Calculated properties

1. CuHgZnAlSe4 [I-4]: HSE06 V/N 23.9 Å3/atom
2. BaAlSi [P4/nmm]: rev-vdW-DF2 V/N 25.9 Å3/atom
3. LaZn3Si [I4mm]: r2SCAN V/N 18.7 Å3/atom
4. SnGeSe2 [P2_1/c]: r²SCAN+rVV10 V/N 25.5 Å3/atom
5. MnFe3Si4 [R3]: r2SCAN V/N 11.1 Å3/atom
6. Ta2V4O9 [P-3c1]: r²SCAN+U V/N 11.2 Å3/atom
7. Na2CaTe [I4/mmm]: r²SCAN+rVV10 V/N 36.3 Å3/atom
8. LiNi4O5 [C2/m]: r²SCAN+U V/N 8.9 Å3/atom
9. AgInSe2 [Pmc2_1]: r²SCAN+rVV10 V/N 27.5 Å3/atom [expt.: AgInSe2 (I-42d): volume = 27.00 Å³/atom (diffraction)]
10. SrTiN2 [P4/nmm]: r2SCAN V/N 14.5 Å3/atom
11. K2MgTe4 [I-42d]: r²SCAN+rVV10 V/N 39.5 Å3/atom
12. CaTiO3 [R-3c]: r²SCANh V/N 11.1 Å3/atom [expt.: CaTiO3 (Pnma): volume = 11.18 Å³/atom (diffraction)]
13. Sc3ReN4 [Pm-3m]: PBEsol V/N 10.5 Å3/atom
14. Ni3In2Ga [P6/mmm]: r2SCAN V/N 16.1 Å3/atom
15. KGeB6 [Cmce]: r2SCAN V/N 12.6 Å3/atom
16. HfP2O6 [Pa-3]: r2SCAN V/N 15.1 Å3/atom
17. TcP [F-43m]: HSE06+D3 V/N 16.8 Å3/atom
18. Cs2AgNbTe4 [Fddd]: r²SCAN+rVV10 V/N 40.1 Å3/atom
19. Li5Ti8O16 [P1]: r2SCAN V/N 9.6 Å3/atom
20. Sr3Pd2Cu [P-3m1]: r2SCAN V/N 25.7 Å3/atom
21. Ag2MgF8 [P2_1/c]: r2SCAN V/N 13.3 Å3/atom
22. HfNb4O8 [Cmce]: HSE06 V/N 12.2 Å3/atom
23. In4GaPb5 [P4/m]: r2SCAN V/N 28.2 Å3/atom
24. Ta4W3Sn [Im-3m]: r²SCAN+rVV10 V/N 17.2 Å3/atom